DFT results

compound, space group, system, functional, remark, result, lab value
SrMgPdGe2, I-4m2, -, DFT (r2SCAN), -, DOS within ~0.2 eV of EF 0.311 states/eV per atom, -
LaLuSc2Se6, P3m1, "neutral La-on-Sc antisite (site 2 of 2), 30-atom cell", DFT (PBEsol), -, average outward movement of the atoms coordinating the defect site 0.156 angstrom; maximum host-atom displacement Δr_max 0.218 angstrom, -
monoclinic MnFe₂Ni₃ (100), "C2/m, no. 12", 7.4 Å film, DFT-LDA, -, magnetic moment per atom 1.82 μB per atom, -
Be3ZnCd2Se3Te3, P31m, "(10-10) surface, 18.3 Å film", PBEsol+D3(BJ), doubtful: it includes the strain energy of another functional's geometry, surface energy 0.70 J/m2, -
rhombohedral CuNbO₃, "R3̄, no. 148", -, PET-OMat-S+D3(BJ) (machine-learned potential), -, mean atomic volume 11.4 Å³/atom, CuNbO3 (C2/m): volume = 13.54 Å³/atom (diffraction)
V4PS8, F-43m, "neutral V vacancy, 26-atom cell", DFT (r2SCAN), -, DOS within ~0.4 eV of EF 0.345 states/eV per atom; spin polarization near the Fermi level -37.69 %; total spin moment per cell 6.155 Bohr magnetons; maximum local spin moment 1.189 Bohr magnetons, -
orthorhombic Ti₄C₃O, "Cmmm, no. 65", -, vdW-DF3-opt2, -, DOS within ~0.4 eV of EF 0.329 states/eV per atom, -
monoclinic ordered Cd₀.₅Hg₀.₅Te, "Pm, no. 6", "indium substituting for mercury (site 1 of 3), 1 in 6", r2SCAN+SOC, doubtful: it includes the strain energy of another functional's geometry, substitution energy 0.09 eV, -
kawazulite (Bi₂Te₂Se), -, "sodium substituting for bismuth, 1 in 14", DFT (r2SCAN), doubtful: it includes the strain energy of another functional's geometry, substitution energy 0.22 eV, -
cubic MnIrCoAl (110), "F4̄3m, no. 216", 6.2 Å film, DFT (PBEsol), -, DOS within ~0.2 eV of EF 1.008 states/eV per atom; spin polarization near the Fermi level 10.12 %; maximum local spin moment 3.293 Bohr magnetons, -
orthorhombic CaY₂O₄, "Cmcm, no. 63", "bismuth substituting for yttrium, 1 in 8", hybrid DFT (HSE06), -, theoretical widest gap in the density of states around EF 3.679 eV; theoretical energy separation between the highest filled and lowest empty states 3.679 eV, -
rhombohedral AuCrTe₂ (112̄0), "R3̄m, no. 166", 3.9 Å film, hybrid DFT (HSE06), -, theoretical band gap 0.00 eV, -
CuFeCoSnGe, Pmma, -, DFT (PBEsol), -, DOS within ~0.4 eV of EF 0.723 states/eV per atom; spin polarization near the Fermi level -16.50 %; Voigt–Reuss–Hill shear modulus 81.21 GPa; VRH Young's modulus 207.6 GPa; maximum phonon frequency at Γ (simulation cell) 302.9 cm⁻¹; maximum local spin moment 1.400 Bohr magnetons, -
triclinic Ba₉In₄N, "P1̄, no. 2", "neutral vacant indium site, 28-atom cell, from the pure elements", hybrid DFT (HSE06), doubtful: it includes the strain energy of another functional's geometry, formation energy E_f 0.89 eV, -
orthorhombic V₂Pd₃Au₃, "Fmmm, no. 69", -, DFT-LDA, doubtful: it includes the strain energy of another functional's geometry, mixing energy relative to VPd₃ and VAu₃ in the Pm3̄m structure -8.217 meV per atom, -
tetragonal CeIrIn₅, "P4/mmm, no. 123", -, DFT (r2SCAN), -, DOS within ~0.4 eV of EF 0.536 states/eV per atom; spin polarization near the Fermi level 30.93 %; maximum local spin moment 0.890 Bohr magnetons, -
tetragonal VIr₂ (001), "I4₁/amd, no. 141", 17.3 Å film, r2SCAN+D3(BJ)-ATM, -, surface energy 3.75 J/m2, -
trigonal Sr₂CaAg₃ (101̄0), "P3̄m1, no. 164", 9.3 Å film, SOGGA, doubtful: it includes the strain energy of another functional's geometry, surface energy 0.69 J/m2, -
tetragonal YMnRuC₂, "I4̄m2, no. 119", "neutral vacant yttrium site, 25-atom cell", GAM, -, DOS within ~0.4 eV of EF 0.547 states/eV per atom; spin polarization near the Fermi level -33.99 %; total spin moment per cell 6.861 Bohr magnetons; maximum local spin moment 1.854 Bohr magnetons, -
ZrMoO4, Cmmm, -, DFT (PBEsol), -, mean atomic volume 12.0 Å³/atom, -
trigonal NaLiZnTe₂ (112̄0), "P3m1, no. 156", 6.6 Å film, DFT (r2SCAN), -, surface energy 0.32 J/m2, -
monoclinic BaW₂O₆, "C2/m, no. 12", "manganese substituting for tungsten, 1 in 8", r2SCAN+rVV10, doubtful: it includes the strain energy of another functional's geometry, substitution energy -0.49 eV, -
hexagonal BaCuBi (112̄0), "P6̄m2, no. 187", 4.6 Å film, DFT (PBEsol), -, theoretical band gap 0.52 eV, -
tetragonal PdNi₂Al₃, "P4/mmm, no. 123", -, DFT (PBEsol), -, DOS within ~0.2 eV of EF 0.393 states/eV per atom, -
tetragonal NbRh₂Al₃, "P4/mmm, no. 123", "mercury substituting for aluminum (8-fold site), 1 in 12", hybrid DFT (HSE06), -, DOS within ~0.4 eV of EF 0.274 states/eV per atom, -
rammelsbergite (NiAs₂), -, -, r2SCAN+rVV10, -, DOS within ~0.2 eV of EF 0.377 states/eV per atom, -
triclinic CsHg₂TlTe₃Se, "P1, no. 1", -, CAM-B3LYP, doubtful: it includes the strain energy of another functional's geometry, mixing energy relative to CsHg₂TlTe₄ and CsHg₂TlSe₄ in the I222 structure 4.192 meV per atom, -
orthorhombic VZnHgGa, "Pmmm, no. 47", -, DFT (r2SCAN), -, bulk modulus B 125 GPa, -
cubic WCr₂, "Fd3̄m, no. 227", "nickel substituting for chromium, 1 in 16", MS-B86bl, -, DOS within ~0.4 eV of EF 1.134 states/eV per atom, -
rhombohedral Ba₈AuAg₃, "R3̄m, no. 166", "neutral vacant barium site (next to 3 Ag), 24-atom cell", DFT (r2SCAN), -, DOS within ~0.4 eV of EF 1.087 states/eV per atom, -
Ca₃YZr₂N₆, -, "(010) slab, about 10 Å thick ({11-20} on the underlying hexagonal axes), with Cd for the outermost Ca", DFT (PBEsol), -, mean distance to the closest neighbouring atom 2.190 angstrom; distance between the outermost atomic planes 8.294 angstrom; dNN between a substituted site and the rest of the film 2.365 angstrom, -
tetragonal FrLiMgTe₂ (100), "I4̄m2, no. 119", 6.9 Å film, DFT (r2SCAN), "doubtful: the cells may differ in a second way, such as a distortion that only some of them made, so their differences needn't come from the stated change", theoretical direct band gap 1.783 eV, -